| Formula | Symmetry | Case | experiment | Theory | Remark | Result |
|---|---|---|---|---|---|---|
| HgAsP | C2 | - | - | BEEF-vdW | doubtful | near-Fermi-level density of states (DOS, window half-width ≈ 0.2 eV) 0.298 states/eV per atom |
| NbGeO4 | I-4 | - | - | r2SCAN+D3(BJ)-ATM | - | near-Fermi-level density of states (DOS, window half-width ≈ 0.2 eV) 0.482 states/eV per atom |
| Ba2ScBiN6 | P4/mmm | +0.8% uniaxial strain along [110] | - | MGGAC | - | near-Fermi-level density of states (DOS, window half-width ≈ 0.2 eV) 1.047 states/eV per atom |
| TiMoPt4Ag2 | P-4m2 | - | - | OFR2 | - | near-Fermi-level density of states (DOS, window half-width ≈ 0.2 eV) 0.691 states/eV per atom; spin polarisation near the Fermi level 49.75 %; largest local spin magnetic moment μ_spin 2.220 μB |
| CoPd2Ni4 | R3m | - | - | SOGGA | - | near-Fermi-level density of states (DOS, window half-width ≈ 0.2 eV) 1.473 states/eV per atom; spin polarisation near the Fermi level -74.02 %; largest local spin magnetic moment μ_spin 1.809 μB |
| CoNiAs | P4/nmm | - | - | HSE | - | near-Fermi-level density of states (DOS, window half-width ≈ 0.2 eV) 0.190 states/eV per atom |
| TiAuTl2 | P4/mmm | - | - | DFT-LDA | - | near-Fermi-level density of states (DOS, window half-width ≈ 0.2 eV) 0.543 states/eV per atom; average electron speed at the Fermi level 4.264 10⁵ m/s |
| B5N2P2Sb | R3m | - | - | mBEEF | doubtful | near-Fermi-level density of states (DOS, window half-width ≈ 0.2 eV) 0.134 states/eV per atom |
| ZrSc2Pt3Zn3 | Amm2 | - | - | HSE | - | near-Fermi-level density of states (DOS, window half-width ≈ 0.2 eV) 0.622 states/eV per atom |
| delta-Pd2Al3 | - | - | - | HSE | - | near-Fermi-level density of states (DOS, window half-width ≈ 0.2 eV) 0.196 states/eV per atom |
| CaPtSe3 | P63/mmc | - | - | SCAN | - | near-Fermi-level density of states (DOS, window half-width ≈ 0.2 eV) 0.086 states/eV per atom |
| Nb3CoBi | P21/m | - | - | SG4 | - | near-Fermi-level density of states (DOS, window half-width ≈ 0.2 eV) 0.757 states/eV per atom |
| MgAu2Ga | Fm-3m | +2.4% biaxial strain in the (001) plane, other dimensions held | - | r2SCAN+D4 | - | near-Fermi-level density of states (DOS, window half-width ≈ 0.2 eV) 0.284 states/eV per atom; average electron speed at the Fermi level 11.20 10⁵ m/s |
| D019 WIr3 | - | - | - | GGA-PBEsol | doubtful | near-Fermi-level density of states (DOS, window half-width ≈ 0.2 eV) 0.601 states/eV per atom |
| MoW2S4Se2 | P-3m1 | - | - | rev-vdW-DF2 | - | near-Fermi-level density of states (DOS, window half-width ≈ 0.2 eV) 0.392 states/eV per atom |
| TaRhCoHg | I-4m2 | - | - | rSCAN | - | near-Fermi-level density of states (DOS, window half-width ≈ 0.2 eV) 0.441 states/eV per atom; average electron speed at the Fermi level 4.912 10⁵ m/s |
| NpCo2 | Fd-3m | +1.5% biaxial strain in the (001) plane | unstrained NpCo2 (Laves phase, Fd-3m): ordered moment = 0.5 μB (polycrystal, for Np, 5 K, field-induced ferromagnetic state above 25 kOe, neutron diffraction) | GGA-PBEsol | - | near-Fermi-level density of states (DOS, window half-width ≈ 0.2 eV) 2.423 states/eV per atom; largest local spin magnetic moment μ_spin 0.000 μB; strain-induced change in total energy 10.72 meV/atom; mean in-plane stress σ∥ (positive = tensile) 5.665 GPa |
| NbSn2Se6 | C2/m | at 2 GPa | - | TM | - | near-Fermi-level density of states (DOS, window half-width ≈ 0.2 eV) 0.231 states/eV per atom |
| hydrogen chloride | Pm-3m | at 1.5 GPa | - | rSCAN | - | near-Fermi-level density of states (DOS, window half-width ≈ 0.2 eV) 0.833 states/eV per atom; average electron speed at the Fermi level 4.150 10⁵ m/s |
| Ti2WRuN4 | P-6m2 | - | - | LAK | - | near-Fermi-level density of states (DOS, window half-width ≈ 0.2 eV) 0.529 states/eV per atom |
| nickel disulfide | P-3m1 | - | - | r2SCAN+D3(BJ) | - | near-Fermi-level density of states (DOS, window half-width ≈ 0.2 eV) 0.404 states/eV per atom; average electron speed at the Fermi level 4.176 10⁵ m/s; shear modulus (VRH average) 33.80 GPa; modulus of elasticity (Hill average) 85.52 GPa; elastic stiffness coefficient c11 219.6 GPa; elastic stiffness coefficient c12 70.85 GPa |
| In3GaN3Sb | P3m1 | on the lattice of In3AlN3Sb | - | DFT-LDA | - | near-Fermi-level density of states (DOS, window half-width ≈ 0.2 eV) 0.213 states/eV per atom |
| Ta6IrRh | Pm-3 | on the lattice of Mo6IrRh | - | MGGAC | - | near-Fermi-level density of states (DOS, window half-width ≈ 0.2 eV) 0.400 states/eV per atom |
| L10 CoPt | P4/mmm | +1.12% shear strain between [100] and [001] | CoPt (P4/mmm): ordered moment = 1.7 μB (for Co, on a powder) | HSE | doubtful: it relaxed to a cell whose proportions differ from the given one's by over 8% | near-Fermi-level density of states (DOS, window half-width ≈ 0.2 eV) 0.295 states/eV per atom; spin polarisation near the Fermi level -25.79 %; largest local spin magnetic moment μ_spin 2.494 μB; strain-induced change in total energy -3.867 meV/atom; τ 0.495 GPa |
| TaV2Ge2 | P4/mbm | - | - | r²SCAN | - | near-Fermi-level density of states (DOS, window half-width ≈ 0.2 eV) 0.757 states/eV per atom |
| MnCdAl2 | I4/mmm | on the lattice of MnGaAl2 | - | PBEsol+SOC | - | near-Fermi-level density of states (DOS, window half-width ≈ 0.2 eV) 0.276 states/eV per atom; largest local spin magnetic moment μ_spin 1.220 μB; maximum on-site orbital magnetic moment (absolute value) 0.030 μB |
| PdAl3Bi3 | I4mm | on the lattice of PdIn3Bi3 | - | GGA-PBEsol | doubtful: a control may not isolate what it is meant to, or may not be quite as described | near-Fermi-level density of states (DOS, window half-width ≈ 0.2 eV) 0.524 states/eV per atom |
| SrPdCu4 | P-6m2 | +0.75% biaxial strain in the (0001) plane | - | AM05 | doubtful: the k-mesh, or the interpolation on it, may be too coarse | near-Fermi-level density of states (DOS, window half-width ≈ 0.2 eV) 0.303 states/eV per atom |
| Nb8Re | I4/mmm | - | - | HSE | - | near-Fermi-level density of states (DOS, window half-width ≈ 0.2 eV) 0.946 states/eV per atom |
| HfTa2Ge2 | P4/mbm | +2% uniaxial strain along [110] | - | rMS-RPBEl | - | near-Fermi-level density of states (DOS, window half-width ≈ 0.2 eV) 0.281 states/eV per atom |
| CdTaNi2 | P4/mmm | - | - | HSE | - | near-Fermi-level density of states (DOS, window half-width ≈ 0.2 eV) 0.263 states/eV per atom; average electron speed at the Fermi level 7.076 10⁵ m/s; shear modulus (VRH average) 64.58 GPa; modulus of elasticity (Hill average) 168.4 GPa; elastic stiffness coefficient c11 244.8 GPa; elastic stiffness coefficient c12 136.7 GPa |
| Ni3Sb2 | Ibam | +2% biaxial strain in the (001) plane | - | r2SCAN+SOC | - | near-Fermi-level density of states (DOS, window half-width ≈ 0.2 eV) 0.434 states/eV per atom |